DFT results

TaOTe (space group Pmn21) (at 7.5 GPa) was studied in PBEsol, where its lattice constant a equals 3.504 Å, its lattice constant b equals 5.185 Å, its lattice constant c equals 5.518 Å, its density equals 10.75 g/cm³, its mean distance to the nearest neighbour equals 2.264 Å and its shortest distance from O to its first shell of neighbours equals 2.025 Å.
Experiment gives VSn2 (Fddd) a = 5.485, b = 9.488, c = 18.667 Å (diffraction, on the paper's own axes). VSn2 (space group Fddd, orthorhombic) was studied in PBE, where its lattice constant a equals 5.522 Å, its lattice constant b equals 9.501 Å, its lattice constant c equals 18.77 Å, its density equals 7.779 g/cm³ and its mean distance to the nearest neighbour equals 2.797 Å.
Experimentally, unstrained SrPb3 (P4/mmm) has a volume of 30.84 Å³/atom (diffraction). Within LDA, SrPb3 (space group Pm-3m, cubic) (under biaxial strain of +3% in the (111) plane) is found to have a volume of 30.1 Å³ per atom.
ZrTaCoSi2 (space group I-4m2, tetragonal) was studied in PBE, where its lattice constant a equals 3.811 Å, its lattice constant c equals 11.03 Å, its density equals 8.027 g/cm³, its mean distance to the nearest neighbour equals 2.509 Å, its shortest distance from Co to its first shell of neighbours equals 2.487 Å and its longest distance from Co to its first shell of neighbours equals 2.695 Å.
MnFePtNi (space group Pmmm) (+4.5% shear strain between [100] and [010]) was studied in SCAN, where its density of states within about 0.4 eV of the Fermi level equals 0.617 states/eV per atom and its largest spin moment on one atom equals 3.652 μB.
CoO (space group R-3m) was studied in PBEsol, where its magnetic moment equals 0.00 μB per atom.
TaW3 (space group Pm-3n, cubic) (under biaxial strain of -2% in the (110) plane) was studied in PET-OMAD-S (machine-learned potential), where its volume equals 16.1 Å³ per atom.
Mg3Al2S6 (space group R3, rhombohedral) was studied in PBEsol, where its theoretical band gap equals 2.93 eV.
Within B3LYP, Li2BiAsF12 (space group P-1, triclinic) (under biaxial strain of +0.8% in the (001) plane) is found to have a theoretical smallest direct gap of 5.005 eV.
Ti4Nb2CN (space group P-3m1, trigonal) was studied in r²SCAN, where its density of states within about 0.2 eV of the Fermi level equals 0.928 states/eV per atom.
Pb4CdSeTe4 (space group R3m, rhombohedral) was studied in rev-vdW-DF2, where its electron effective mass equals 0.17 electron masses.
In4GaSb3As2 (space group Imm2) was studied in PBEsol, where its density equals 5.668 g/cm³, its mean distance to the nearest neighbour equals 2.628 Å, its lattice constant a equals 4.439 Å, its lattice constant b equals 22.10 Å, its lattice constant c equals 6.237 Å and its mean distance from the As site to its 4 nearest neighbours equals 2.612 Å.
CsPbI2Br (space group P4/mmm, tetragonal) (external pressure of 4 GPa) was studied in HSE06@PBE, where its theoretical smallest direct gap equals 0.835 eV.
As measured, CdP2 (Pna21) has a volume of 23.07 Å³/atom (diffraction). cadmium diphosphide (CdP2) (space group I4_122, tetragonal) was studied in PET-OMAD-S (machine-learned potential), where its volume equals 21.8 Å³ per atom.
A sheet of V2Se3Te (on the lattice of Mo2Se3Te) was studied in PBEsol, where its magnetic moment equals 0.33 μB per atom.
Within PBE, Ba2ZnBiSb (space group Ima2, orthorhombic) (under biaxial strain of +2.4% in the (100) plane) is found to have a lattice constant a of 7.061 Å, a lattice constant b of 14.78 Å, a lattice constant c of 7.518 Å, a density of 5.680 g/cm³, a mean distance to the nearest neighbour of 3.093 Å and a shortest distance from Bi to its first shell of neighbours of 2.906 Å.
Within r²SCAN, ZrTiGe2Si2 (space group P2) (+1% biaxial strain in the (001) plane) is found to have a lattice constant a of 5.098 Å, a lattice constant b of 8.743 Å, a lattice constant c of 5.108 Å, a density of 5.728 g/cm³, a mean distance to the nearest neighbour of 2.642 Å and a shortest distance from Zr to its first shell of neighbours of 2.676 Å.
Ba2La2CdO6 (space group I4/mmm) was studied in PET-OMat-S (machine-learned potential), where its lowest optical phonon at the zone centre (negative if imaginary) equals -144.3 cm⁻¹.
Within PBEsol, KMnH3 (space group Pm-3m, cubic) (spin polarization neglected) is found to have a theoretical band gap of 0.00 eV.
Ti2SiGe (space group Pmmm, orthorhombic) was studied in PBEsol, where its volume equals 14.9 Å³ per atom.
PbSrF4 (space group R-3m) (on the lattice of BaSrF4) was studied in PW91, where its theoretical smallest direct gap equals 4.940 eV.
Within r²SCAN+SOC, SnSiGe (space group Cm) is found to have a theoretical band gap of 0.15 eV.
BiTlTe2 (space group I4/mcm) was studied in WC, where its theoretical band gap equals 0.00 eV.
HfZr3N4 (space group P-6m2, hexagonal) was studied in r²SCAN, where its volume equals 11.9 Å³ per atom.
CuZnO2 (space group R3m, rhombohedral) was studied in PBEsol, where its density of states within about 0.2 eV of the Fermi level equals 0.677 states/eV per atom.
Hf2Fe4SnC (space group P4/mmm, tetragonal) (cell parameters taken from Ti2Fe4SnC) was studied in r²SCAN (remark: doubtful), where its density of states within about 0.2 eV of the Fermi level equals 0.080 states/eV per atom.
InAlP2 (space group P-4m2, tetragonal) was studied in PBE, where its volume equals 23.4 Å³ per atom.
otavite (CdCO3) (space group R-3c) was studied in PBE0, where its theoretical band gap equals 5.55 eV.
Within HSE06, GeSi9 (space group R3m, rhombohedral) is found to have a theoretical band gap of 1.12 eV.
ScB2N3 (space group Amm2, orthorhombic) was studied in GLLB-SC, where its theoretical band gap equals 1.50 eV.
RbMg3NiF9 (space group P-6c2, hexagonal) was studied in PBE+U, where its lattice constant a equals 7.292 Å and its lattice constant c equals 11.04 Å.
A sheet of indium monosulfide (InS) was studied in r²SCAN+D4, where its theoretical band gap equals 2.14 eV.